According to G0W0 from r²SCAN, tetragonal Al₂SbP (space group I4̄2d) (start: r²SCAN) has a minimum over k of Ec(k) − Ev(k) in r2SCAN-based G0W0 of 2.06 eV and a G₀W₀/r²SCAN gap difference Eg(direct) − Eg(fundamental) of 0.00 eV.

At the G0W0 from r²SCAN level, Sb4SiTe7 (space group P-3m1) (start: r²SCAN) shows a minimum over k of Ec(k) − Ev(k) in r2SCAN-based G0W0 of 0.57 eV and a G₀W₀/r²SCAN gap difference Eg(direct) − Eg(fundamental) of 0.00 eV.

At the G0W0 from r²SCAN level, GaGeTe (space group R-3m) (start: r²SCAN) shows a minimum over k of Ec(k) − Ev(k) in r2SCAN-based G0W0 of 1.11 eV and a G₀W₀/r²SCAN gap difference Eg(direct) − Eg(fundamental) of 0.00 eV.

According to G0W0 from r²SCAN, BiIrSe (space group P213) (start: r²SCAN) has a minimum over k of Ec(k) − Ev(k) in r2SCAN-based G0W0 of 1.49 eV and a G₀W₀/r²SCAN gap difference Eg(direct) − Eg(fundamental) of 0.36 eV.

At the G0W0 from r²SCAN level, tetragonal AgAl₃As₂Te₂ (space group P4̄m2) (start: r²SCAN) shows a minimum over k of Ec(k) − Ev(k) in r2SCAN-based G0W0 of 2.00 eV and a G₀W₀/r²SCAN gap difference Eg(direct) − Eg(fundamental) of 0.10 eV.

At the G0W0 from r²SCAN level, monoclinic Y₂Te₄O₁₁ (space group C2/c) (start: r²SCAN) shows a minimum over k of Ec(k) − Ev(k) in r2SCAN-based G0W0 of 5.47 eV and a G₀W₀/r²SCAN gap difference Eg(direct) − Eg(fundamental) of 0.08 eV.

According to G0W0 from r²SCAN, hexagonal RbScS₂ (space group P6₃/mmc) has a minimum over k of Ec(k) − Ev(k) in r2SCAN-based G0W0 of 4.41 eV and a G₀W₀/r²SCAN gap difference Eg(direct) − Eg(fundamental) of 0.85 eV.

According to G0W0 from r²SCAN, orthorhombic MgSiN₂ (space group Pna2₁) (start: r²SCAN) has a minimum over k of Ec(k) − Ev(k) in r2SCAN-based G0W0 of 6.73 eV and a G₀W₀/r²SCAN gap difference Eg(direct) − Eg(fundamental) of 0.45 eV. Measurements on MgSiN2 (Pna21) find a smallest direct gap of 6.35 eV (film, optical transmittance).

At the G0W0 from r²SCAN level, Mg2InSbN4 (space group Pmn21) (start: r²SCAN) shows a minimum over k of Ec(k) − Ev(k) in r2SCAN-based G0W0 of 2.52 eV and a G₀W₀/r²SCAN gap difference Eg(direct) − Eg(fundamental) of 0.00 eV.

According to G0W0 from r²SCAN, ScInSe2 (space group R-3m) (start: r²SCAN) has a minimum over k of Ec(k) − Ev(k) in r2SCAN-based G0W0 of 1.89 eV and a G₀W₀/r²SCAN gap difference Eg(direct) − Eg(fundamental) of 0.99 eV.

According to G0W0 from r²SCAN, orthorhombic Sr₅NbN₅ (space group Pbcm) (start: r²SCAN) has a minimum over k of Ec(k) − Ev(k) in r2SCAN-based G0W0 of 2.19 eV and a G₀W₀/r²SCAN gap difference Eg(direct) − Eg(fundamental) of 0.00 eV.

At the G0W0 from r²SCAN level, rhombohedral InGeSe (space group R3̄m) (start: r²SCAN) shows a minimum over k of Ec(k) − Ev(k) in r2SCAN-based G0W0 of 0.79 eV and a G₀W₀/r²SCAN gap difference Eg(direct) − Eg(fundamental) of 0.00 eV.

At the G0W0 from r²SCAN level, tetragonal MgAl₂Te₄ (space group I4̄) (start: r²SCAN) shows a minimum over k of Ec(k) − Ev(k) in r2SCAN-based G0W0 of 3.54 eV and a G₀W₀/r²SCAN gap difference Eg(direct) − Eg(fundamental) of 0.00 eV.

According to G0W0 from r²SCAN, chernovite (YAsO₄) (start: r²SCAN) has a minimum over k of Ec(k) − Ev(k) in r2SCAN-based G0W0 of 7.27 eV and a G₀W₀/r²SCAN gap difference Eg(direct) − Eg(fundamental) of 0.00 eV.

At the G0W0 from r²SCAN level, hexagonal Sc₂O₂S (space group P6₃/mmc) (start: r²SCAN) shows a minimum over k of Ec(k) − Ev(k) in r2SCAN-based G0W0 of 4.34 eV and a G₀W₀/r²SCAN gap difference Eg(direct) − Eg(fundamental) of 0.46 eV.

At the G0W0 from r²SCAN level, double perovskite Ba₂SmSbO₆ (start: r²SCAN) (remark: 4f levels left out) shows a minimum over k of Ec(k) − Ev(k) in r2SCAN-based G0W0 of 6.45 eV and a G₀W₀/r²SCAN gap difference Eg(direct) − Eg(fundamental) of 0.00 eV.